Q: What does HSE give for ZrRhBi (space group F-43m)?
A: The calculated energy gap is 1.34 eV.

Q: What does r²SCAN give for lead disulfide (PbS<sub>2</sub>) (space group Fd-3m)?
A: The calculated energy gap is 0.56 eV.

Task: estimate the HSE result for AgSnON (space group Pmc2<sub>1</sub>).
Answer: calculated energy gap 1.14 eV

Q: What does TASK give for AgMg<sub>2</sub>GaS<sub>4</sub> (space group I-42m)?
A: The calculated energy gap is 3.68 eV.

Task: estimate the r²SCAN result for PbCd<sub>2</sub>O<sub>4</sub> (space group Pbam).
Answer: calculated energy gap 0.29 eV
In the lab, PbCd2O4 (amorphous) shows an optical gap of 1.8 eV.

Task: estimate the DD-r²SCANH result for Na<sub>2</sub>Mg<sub>2</sub>Si<sub>5</sub>O<sub>13</sub> (space group C2/m).
Answer: calculated energy gap 8.89 eV

Q: What does r²SCAN+rVV10 give for Cs<sub>2</sub>PtS<sub>2</sub> (space group Immm)?
A: The calculated energy gap is 1.48 eV.

Task: estimate the r²SCAN result for orthorhombic SrNi<sub>2</sub>P<sub>2</sub>.
Answer: calculated energy gap 0.00 eV
As measured, it has a band gap of 0 eV (a metal, no gap).

Task: estimate the HSE result for Cu<sub>2</sub>BeSnTe<sub>4</sub> (space group I-4).
Answer: calculated energy gap 0.76 eV

Q: What does HSE give for Tl<sub>2</sub>BeGeTe<sub>4</sub> (space group I-42m)?
A: The calculated energy gap is 0.79 eV.

Task: estimate the r²SCAN result for HfMoC<sub>2</sub> (space group P6<sub>3</sub>/mmc).
Answer: calculated energy gap 0.00 eV

Q: What does r²SCAN+rVV10 give for Mg<sub>3</sub>Ga<sub>2</sub>Se<sub>6</sub> (space group R3)?
A: The calculated energy gap is 1.83 eV.